Task: estimate the HSE06 hybrid DFT result for the La2YScO6(010) surface [Cm, #8] (5.6 Å slab).
Answer: ionization potential 4.60 eV

Task: estimate the DFT (PBE) result for the GeSi4(100) surface [C2/m, #12] (slab thickness 11.3 Å, H-passivated).
Answer: ionization potential 4.79 eV

Q: What does PBE+D3 give for a two-dimensional (2D) nanosheet of BiInSe3 [P21/m, #11] (layer count 1)?
A: The ionization potential is 5.77 eV.

Task: estimate the DFT (PBE) result for the (11-20) surface of SnSiGe2 [P3m1] (8.2 Å film, hydrogen-capped).
Answer: ionization potential 4.68 eV

Task: estimate the PBE+D3(BJ) result for the Al3P2As(11-20) surface [P3m1, #156] (5.9 Å slab).
Answer: ionization potential 5.48 eV

Task: estimate the HSE06@PBE result for the (010) surface of In2GaAlP4 [Cm] (10.0 Å film).
Answer: ionization potential 5.78 eV

Task: estimate the DFT (PBEsol) result for the (11-20) surface of CdHgTe2 [P3m1] (6.9 Å film).
Answer: ionization potential 5.32 eV

Q: What does SCAN give for the α-cristobalite SiO2(001) surface (8.9 Å slab)?
A: The ionization potential is 8.51 eV.
When SiO2 (amorphous) is measured, the ionisation energy is 9.4 eV.

Q: What does DFT (PBE) give for a film, in (11-20) orientation, of InN (ca. 7 Å thick)?
A: The ionization potential is 5.35 eV.

Q: What does PBE0@PBE give for the LaSi2NbO8(100) surface [I-4m2, #119] (3.5 Å slab)?
A: The ionization potential is 8.30 eV.

Q: What does HSE06@PBE give for a two-dimensional (2D) nanosheet of Bi3SbTe6 [Pm, #6] (3 monolayers) (remark: doubtful)?
A: The ionization potential is 4.95 eV.

Q: What does HSE06@PBE give for the Na2ZnGeO4(010) surface [C2/m, #12] (6.1 Å slab)?
A: The ionization potential is 6.72 eV.

Q: What does DFT (PBE) give for the Ba2AgAuBi2(11-20) surface [P-6m2, #187] (10.0 Å slab)?
A: The ionization potential is 3.55 eV.

Task: estimate the r2SCAN meta-GGA result for the Al5P2As3(11-20) surface [R3m, #160] (8.0 Å slab).
Answer: ionization potential 5.78 eV

Q: What does HSE06@PBE give for the Cs2SeBr6(111) surface [Fm-3m, #225] (12.3 Å slab)?
A: The ionization potential is 6.80 eV.

Q: What does DFT (PBEsol) give for a sheet of ZrTiSeSO4 (remark: doubtful)?
A: The ionization potential is 5.71 eV.

Q: What does HSE06 hybrid DFT give for the (110) surface of zinc-blende GaSb [F-43m] (4.3 Å film)?
A: The ionization potential is 5.22 eV.
As measured, it has an ionisation energy of 4.91 eV ((110) face).

Task: estimate the vdW-DF-cx result for a two-dimensional (2D) nanosheet of YLuCl6 [C2, #5] (4 monolayers).
Answer: ionization potential 7.95 eV

Q: What does PBE+D4 give for the rock-salt RbH(110) surface [Fm-3m, #225] (12.6 Å slab)?
A: The ionization potential is 3.11 eV.

Q: What does DFT (PBEsol) give for the corundum-type In2O3(0001) surface (4.8 Å slab)?
A: The ionization potential is 5.64 eV.
In experiments on In2O3 (Ia-3), the ionisation energy is 8.15 eV.

Q: What does DFT (PBE) give for the Na2Zn2S3(010) surface [P21/c, #14] (3.5 Å slab)?
A: The ionization potential is 4.74 eV.

Q: What does HSE06@PBE give for the (010) surface of MgZn2Se3 [Imm2] (6.1 Å film)?
A: The ionization potential is 6.78 eV.

Task: estimate the DFT (PBEsol) result for the GeSiO4(110) surface [C2221, #20] (14.9 Å slab).
Answer: ionization potential 8.29 eV

Task: estimate the HSE06 hybrid DFT result for a two-dimensional (2D) nanosheet of rhombohedral Sb2Se3 [R-3m, #166] (2 monolayers).
Answer: ionization potential 5.49 eV
Measurements on Sb2Se3 (orthorhombic, Pbnm setting, Pnma) find an ionisation energy of 5.13 eV ((100) face, XPS valence band edge and secondary electron cut-off).

Q: What does r2SCAN+rVV10 give for a two-dimensional (2D) nanosheet of Ga2TeSe [R3m, #160] (3 monolayers) (remark: doubtful)?
A: The ionization potential is 5.61 eV.

Task: estimate the DFT (PBE) result for the InGaAsSb(11-20) surface [R3m, #160] (8.5 Å slab).
Answer: ionization potential 4.71 eV

Q: What does DFT (PBEsol) give for the Ga4AlSb5(11-20) surface [R3m, #160] (4.3 Å slab)?
A: The ionization potential is 4.88 eV.

Task: estimate the MS2 result for a film, in (010) orientation, of SiCO4 (thickness t ≈ 8 Å (ordered-cell indices), Te substitution at the outermost O sites).
Answer: ionization potential 5.54 eV

Q: What does DFT (PBEsol) give for the TiGe2O6(001) surface [C2, #5] (11.6 Å slab) (remark: doubtful: the cells may differ in a second way, such as a distortion that only some of them made, so their differences needn't come from the stated change)?
A: The ionization potential is 8.35 eV.

Q: What does DFT (PBEsol) give for the rock-salt ScN(110) surface (9.5 Å slab)?
A: The ionization potential is 3.37 eV.

Q: What does DFT (PBEsol) give for the InAlN2(110) surface [I-42d, #122] (6.6 Å slab)?
A: The ionization potential is 5.32 eV.

Q: What does DFT-LDA give for the corundum-type Rh2O3(0001) surface (9.3 Å slab)?
A: The ionization potential is 5.13 eV.